DFT results

Sc3SiO [#221]; HSE06 hybrid DFT; calculated bandgap: 0.00 eV
MgMoO4 [P21/c]; r2SCAN+D3(BJ)-ATM; volume: 26.5 Å³ per atom [observed: MgMoO4 (C2/m): volume 13.23 Å³/atom (293 K, diffraction)]
intermetallic Ta2FeCoPt4 [#65]; r2SCAN meta-GGA; formation energy from the elements: -0.60 eV per atom
intermetallic Rh2In3 [#164]; SCAN (remark: doubtful: it includes the strain energy of another functional's geometry); formation energy from the elements: -0.46 eV per atom